DFT results

B6Ta2Zr (space group R-3m)
functional: PBE
polycrystalline shear wave velocity: 4.627 km s⁻¹
ΘD (elastic): 717.4 K

α-GeTe (space group R3m), +1.5% isotropic strain within the (0001) plane
functional: PBEsol
polycrystalline shear wave velocity: 2.056 km s⁻¹
ΘD (elastic): 227.3 K
experimental value: unstrained GeTe (rhombohedral, R3m): transverse speed of sound 1.959 km/s (ceramic, 300 K, ultrasonic flaw detector); unstrained GeTe (trigonal, distorted NaCl, R3m): Debye temperature 205 K (calorimetric, three-dimensional Debye fit, 50 K to room temperature)